First-principles data

DFT-PBEsol predicts that cubic thulium monoantimonide [Fm-3m] has a cell volume per atom of 28.7 Å³ per atom. As measured, TmSb (Fm-3m) has a volume of 29.65 Å³/atom (diffraction).
DFT-PBEsol predicts that trigonal ZrSi4C5 [P3m1] has a cell volume per atom of 11.4 Å³ per atom.
DFT-PBE predicts that tetragonal strontium magnesium tungstate (under an applied pressure of 5 GPa) has a cell volume per atom of 12.3 Å³ per atom.
DFT (LDA) gives fluorite-type cobalt disilicide [Fm-3m] ((001) plane strained biaxially by -1%) a cell volume per atom of 12.1 Å³ per atom. In the lab, unstrained CoSi2 (Fm-3m) shows a volume of 12.87 Å³/atom (diffraction).
DFT-PBEsol predicts that monoclinic LiAgMgTe2 [C2/m] has a cell volume per atom of 27.7 Å³ per atom.
DFT-PBEsol gives trigonal TiTa2AlCo8 [P3m1] a cell volume per atom of 12.0 Å³ per atom.
DFT-r2SCAN predicts that TaN [P-62m] (+1.5% biaxial strain in the (10-10) plane) has a cell volume per atom of 11.6 Å³ per atom. As measured, unstrained TaN (P-62m) has a volume of 11.34 Å³/atom (diffraction).
DFT-PBEsol gives monoclinic MgZn5S3Se3 [Pm] a cell volume per atom of 21.3 Å³ per atom.
Stillinger-Weber (force field) gives ZnHgS2 [P-4m2] (-0.75% uniaxial strain along [100]) a cell volume per atom of 22.3 Å³ per atom.
PET-OMat-S (machine-learned potential) predicts that hexagonal SrPtSb [P-6m2] ((0001) plane strained biaxially by -0.75%) has a cell volume per atom of 27.4 Å³ per atom.
GFN1-xTB (tight binding) predicts that anatase titanium(IV) oxide (under an applied pressure of 4 GPa) has a cell volume per atom of 9.8 Å³ per atom. Experimentally, TiO2 (I41/amd) at ambient pressure has a volume of 11.37 Å³/atom (298 K, diffraction).
DFT-r2SCAN gives TaP [P-6m2] (+1.2% biaxial strain in the (0001) plane) a cell volume per atom of 16.1 Å³ per atom.
DFT-PBE predicts that monoclinic LuScTa2O8 [Cm] (-1% axial strain in the [100] direction) has a cell volume per atom of 14.5 Å³ per atom.
PBE+rVV10L gives PtOTe [P3m1] a cell volume per atom of 16.6 Å³ per atom.
SevenNet-0 (machine-learned potential) predicts that orthorhombic PbZr3C2Ge2 [Cmm2] (remark: doubtful: it relaxed to a cell whose proportions differ from the given one's by over 8%) has a cell volume per atom of 22.3 Å³ per atom.
DFT-PBEsol gives monoclinic IrCS4 [P21/c] a cell volume per atom of 17.6 Å³ per atom.